Simulation summary

Formula, Space group, System, Functional, Remark, Result, expt.
GaY3Se2, "Immm, orthorhombic", +1% biaxial strain in the (001) plane, r²SCAN, -, lattice parameter a 4.055 Å; lattice constant b 5.878 Å; c-axis lattice parameter 12.57 Å; volumetric mass density 5.478 g cm⁻³; avg. NN distance rNN 2.907 Å; minimum first-shell coordination distance d_min of Se 2.924 Å, -
GaBP2, "P3m1, trigonal", -, HSE06, -, lattice parameter a 3.505 Å; c-axis lattice parameter 11.85 Å; volumetric mass density 3.753 g cm⁻³; avg. NN distance rNN 2.100 Å; minimum first-shell coordination distance d_min of P 1.975 Å; maximum first-shell bond length around phosphorus 2.351 Å, -
Al2Sc3N5, "R-3m, rhombohedral", +3% biaxial strain in the (0001) plane, HSE06, -, lattice parameter a 3.153 Å; c-axis lattice parameter 36.81 Å; volumetric mass density 4.069 g cm⁻³; avg. NN distance rNN 2.177 Å; minimum first-shell coordination distance d_min of N 2.139 Å; maximum first-shell bond length around nitrogen 2.238 Å, -
Nb2Ta2CN, "P3m1, trigonal", +2% biaxial strain in the (11-20) plane, r²SCAN, -, lattice parameter a 3.153 Å; c-axis lattice parameter 9.989 Å; volumetric mass density 11.27 g cm⁻³; avg. NN distance rNN 2.183 Å; minimum first-shell coordination distance d_min of C 2.186 Å; maximum first-shell bond length around carbon 2.234 Å, -
ZrS2, P63mc, +3.6% uniaxial strain along [0001], HSE06+D3, -, lattice parameter a 3.660 Å; c-axis lattice parameter 12.57 Å; volumetric mass density 3.539 g cm⁻³; avg. NN distance rNN 2.557 Å; minimum first-shell coordination distance d_min of Zr 2.557 Å; maximum first-shell bond length around zirconium 2.558 Å, "unstrained ZrS2 (hexagonal, P-3m1): density 3.82 g/cm³ (298 K)"
O, P42/mnm, -, HSE06+D3, doubtful: two programs disagree under rVV10, lattice parameter a 4.604 Å; c-axis lattice parameter 3.606 Å; avg. NN distance rNN 1.209 Å; minimum first-shell coordination distance d_min of O 1.209 Å; maximum first-shell bond length around oxygen 1.209 Å, -
Sr3BPO3, "P6_3/mmc, hexagonal", -, r²SCAN, -, lattice parameter a 5.262 Å; c-axis lattice parameter 12.74 Å; volumetric mass density 3.833 g cm⁻³; avg. NN distance rNN 2.047 Å; Sr–neighbour distance averaged over the 3 closest atoms 2.560 Å, "a = 5.259, c = 12.706 Å (diffraction)"
CdZn3SeTe3, Amm2, -, r²SCAN, -, lattice parameter a 4.331 Å; lattice constant b 8.631 Å; c-axis lattice parameter 12.25 Å; volumetric mass density 5.588 g cm⁻³; avg. NN distance rNN 2.579 Å; minimum first-shell coordination distance d_min of Cd 2.663 Å, -